First-principles data

We ran r2SCAN+D3(BJ) on B₂NP (No. 115) (remark: doubtful: it includes the strain energy of another functional's geometry) and found that its formation enthalpy is -0.44 eV per atom. We ran r2SCAN+D3(BJ)-ATM on CsRbGeBr₄ (No. 107) and found that its theoretical smallest valence-to-conduction band gap at the same k-point is 1.317 eV. When Mg₂HfO₄ (No. 74) is calculated with HSE06, the theoretical bandgap is 5.95 eV. We ran MACE-MPA-0 (machine-learned potential) on L12 Pd₃Sn (No. 221) (+2% biaxial strain parallel to (110)) (remark: without LO-TO splitting) and found that its highest optical phonon frequency at Γ is 186 1/cm. When Ga₂AlB₃N₂P₄ (No. 8) is calculated with r²SCAN (remark: without LO-TO splitting), the highest optical phonon frequency at Γ is 914 1/cm. We ran LDA on NiPtTe₁₀ (No. 12) and found that its formation enthalpy is -0.14 eV per atom. When Ag₂SnGeBr₆ (No. 146) (-4.5% [0001] uniaxial strain) is calculated with PBEsol, the lowest optical phonon frequency at Γ (imaginary shown as negative) is 31.62 1/cm. We ran r²SCAN on FrBe2BO3F2 (R32) (+2% biaxial strain in the (0001) plane) and found that its strain-induced change in total energy is 7.493 meV atom⁻¹ and its ⟨σ∥⟩ (tension positive) is 4.194 GPa. We ran PET-MAD-S 1.6 (machine-learned potential) on ScIrRh₆ (No. 225) and found that its bulk modulus K is 237 GPa. We ran PET-OMat-S (machine-learned potential) on CaAu₂P (No. 8) (remark: without LO-TO splitting) and found that its highest optical phonon frequency at Γ is 330 1/cm. When ZnIn₂ZrN₄ (No. 82) is calculated with HSE06, the formation enthalpy is -0.40 eV per atom. We ran PBEsol on Ni₃WB₄ (No. 8) and found that its vL (polycrystal) is 6.569 km/s, its aggregate shear-wave velocity VS is 3.167 km/s and its ΘD (elastic) is 516.1 K. We ran r2SCAN+D3(BJ)-ATM on Be2CdZn3Te6 (P3m1) and found that its ⟨ε∞⟩ is 7.476 and its directionally averaged long-wavelength refractive index is 2.734. We ran LDA on Ru₄S₃OCl₄ (No. 156) (remark: doubtful: it includes the strain energy of another functional's geometry) and found that its formation enthalpy is -0.53 eV per atom. We ran HSE06 on Li₃UO₄ (No. 139) (+1% [100] uniaxial strain) and found that its maximum atom-resolved spin moment is 1.075 μB. When Na₂ZnSiTe₄ (No. 82) is calculated with HSE06, the theoretical bandgap is 2.42 eV. We ran PET-OMat-S (machine-learned potential) on Cu₂ZrP₂ (No. 164) (+3% [0001] uniaxial strain) and found that its strain-induced change in total energy is 6.092 meV atom⁻¹ and its stress along the uniaxial loading direction (positive for tension) is 4.177 GPa. When Ag₂GaBSSe₃ (No. 1) is calculated with PET-OMat-S (machine-learned potential), the aggregate shear-wave velocity VS is 1.846 km/s and the ΘD (elastic) is 221.7 K. When Sr₂H₃Br (No. 164) is calculated with PET-OMat-S (machine-learned potential), the atomic volume is 18.4 Å^3/atom. When TlAsSe2 (R3m) is calculated with MACE-MPA-0 (machine-learned potential), the elastic tensor component C44 is 13.45 GPa, the Poisson's ratio from the Hill-averaged bulk and shear moduli is 0.290, the vL (polycrystal) is 2.637 km/s, the aggregate shear-wave velocity VS is 1.435 km/s and the ΘD (elastic) is 159.3 K. We ran r²SCAN on RuPSe (No. 14) (+1.5% biaxial strain parallel to (001)) (remark: without LO-TO splitting) and found that its highest optical phonon frequency at Γ is 365 1/cm. We ran HSE06 on KRb3Sr4As4 (I4mm) and found that its highest zone-center phonon frequency of the computed cell is 166.9 1/cm. We ran PBEsol on Sr₂Ga₂Al₂TeS₇ (No. 8) (-1.2% [100] uniaxial strain) and found that its lowest optical phonon frequency at Γ (imaginary shown as negative) is 49.06 1/cm, its ⟨ε∞⟩ is 5.570 and its directionally averaged long-wavelength refractive index is 2.360. We ran SevenNet-0 (machine-learned potential) on Na₂NiO₂ (No. 166) and found that its lowest optical phonon frequency at Γ (imaginary shown as negative) is 110.0 1/cm. When Mn₄Pt₃Ni (No. 123) (in the unit cell of Mn₄Co₃Ni) is calculated with HISS, the total magnetic moment per atom is 2.40 μB/atom. We ran HSE06 on LaAl3 (R-3m) (remark: doubtful: it includes the strain energy of another functional's geometry) and found that its formation enthalpy is -0.45 eV per atom. In the lab, LaAl3 (P63/mmc) shows a formation enthalpy of -176 kJ/mol, or -0.456 eV/atom (powder, direct calorimetry). We ran PBEsol on RhNiP (P4/nmm) and found that its electronic DOS in a window of about ±0.2 eV centered on the Fermi energy is 0.135 states/eV per atom, its ħω_p (directional average) is 3.230 eV, its unscreened plasma energy in the basal plane is 3.345 eV, its ħω_p,c is 2.987 eV, its directionally averaged resistivity–mean free path product is 30.14 10⁻¹⁶ Ω m² and its bulk resistivity × MFP, basal plane is 27.66 10⁻¹⁶ Ω m². We ran PET-OMat-S+D3(BJ) (machine-learned potential) on alpha-rubidium azide and found that its formation enthalpy is -0.32 eV per atom. As measured, RbN3 (I4/mcm) has a formation enthalpy of -0.29 kJ/mol. We ran PBEsol on Pb₃Sn₃S₂Se₄ (No. 164) (remark: without LO-TO splitting) and found that its highest optical phonon frequency at Γ is 225 1/cm. We ran r²SCAN on Hf₂Ti₂CN₃ (No. 164) (in the unit cell of Hf₂Zr₂CN₃) and found that its ρab (phonon-limited, 300 K) is 91.54 μΩ·cm, its c-axis electron-phonon resistivity at room temperature is 36.41 μΩ·cm, its λ is 0.844 and its conduction-electron mean free path at room temperature is 2.630 nm. When Pb₂ZnSn₃S₆ (No. 12) (in the unit cell of Pb₂CdSn₃S₆) is calculated with HSE06, the theoretical bandgap is 0.94 eV. When Sn3Ge5 (R3m) is calculated with r2SCAN-L, the electronic DOS in a window of about ±0.2 eV centered on the Fermi energy is 0.099 states/eV per atom.